Calculated properties

Task: estimate the r²SCAN result for InGa4As4Sb [No. 44].
Answer: enthalpy of formation -0.4 eV atom⁻¹

Experimentally, unstrained CuAlS2 (I-42d) has a highest zone-centre phonon of 446 cm⁻¹ (single crystal, 300 K, Raman scattering).
Task: estimate the r2SCAN+D3(BJ)-ATM result for CuAlS2 [P63/mmc] (+2.4% uniaxial strain along [11-20]) (remark: without LO-TO splitting).
Answer: ω_max(Γ) 503 cm⁻¹

Task: estimate the HSE06 result for ZnIn2SnO6 [No. 146] ([0001] axis strained uniaxially by -1.2%).
Answer: calculated E_gap 3.0 eV

Measurements on unstrained SrRuO3 (Pnma) find a volume of 12.08 Å³/atom (diffraction).
Task: estimate the r²SCAN result for SrRuO3 [I4/mcm] (-1% uniaxial strain along [001]).
Answer: volume 12 Å^3/atom

Task: estimate the PBEsol result for CdZnO2 [Pmn21].
Answer: minimum optical phonon frequency ω_min at the Γ point (imaginary modes negative) 57.82 cm⁻¹, average κ_L at 300 K 9.013 W/m·K and κ_l,avg (300 K, no isotope scattering) 9.319 W/m·K

Q: What does vdW-DF2 give for CsRbLi4BiSb [No. 25] (remark: without LO-TO splitting)?
A: The ω_max(Γ) is 364 cm⁻¹.

Task: estimate the r²SCAN result for In2MnZnF6 [No. 225].
Answer: cell parameter a 8.346 Å, crystal density 5.300 g/cm³ and average nearest-neighbor distance 2.237 Å

Task: estimate the TM result for SnWSSe3 [P3m1] (remark: doubtful: it includes the strain energy of another functional's geometry).
Answer: enthalpy of formation -0.3 eV atom⁻¹

Task: estimate the PBEsol result for ZrAuGa2 [No. 123].
Answer: C44 63.20 GPa, ν_VRH 0.312, v_L (polycrystal) 4.432 km s⁻¹, transverse elastic wave velocity in the polycrystal 2.314 km s⁻¹ and elastic Debye temperature θ_D 299.2 K

Q: What does rev-vdW-DF2 give for ZrSnPtS4Se2 [No. 8]?
A: The enthalpy of formation is -0.8 eV atom⁻¹.

Q: What does PBEsol give for Zr2PtAu [No. 123]?
A: The C44 is 81.97 GPa, the ħω_p (directional average) is 6.919 eV, the unscreened plasma energy in the basal plane is 7.131 eV, the Drude plasma frequency for light polarized along c is 6.475 eV, the ρ_0λ averaged over transport directions is 6.141 10⁻¹⁶ Ω m² and the in-plane ρ_0 × λ (⊥ c) is 5.676 10⁻¹⁶ Ω m².

Task: estimate the r2SCAN+D3(BJ) result for Ga4TeS3 [No. 156] (-2.25% biaxial strain parallel to (0001)).
Answer: volume 23 Å^3/atom

Task: estimate the HSE06 result for Ga2AlB3N2P4 [No. 8] (-0.75% biaxial strain parallel to (001)).
Answer: longest Al bond length in the first coordination shell 2.245 Å and perpendicular strain ε_⊥ along the (001) normal 0.487 %

Task: estimate the HISS result for AlB3As2P2 [No. 42].
Answer: hole effective mass m_h* harmonically averaged over directions 0.253 m₀, polycrystalline shear modulus in the Voigt-Reuss-Hill approximation 111.9 GPa, E_Hill 264.4 GPa, maximum zone-centre phonon frequency ω_max of the modelled cell 745.0 cm⁻¹, formation energy referenced to the P-4m2 phases of B2AsP and Al2AsP 203.0 meV per atom and ν_VRH 0.182

Task: estimate the PET-MAD-S 1.6 (machine-learned potential) result for CdHg3Se3Te [No. 160].
Answer: volume 31 Å^3/atom

Task: estimate the rVV10 result for SnI2 (stannous iodide) [No. 156] (shear strain of +3.38% between the [0001] and [1-100] directions).
Answer: minimum optical phonon frequency ω_min at the Γ point (imaginary modes negative) 13.84 cm⁻¹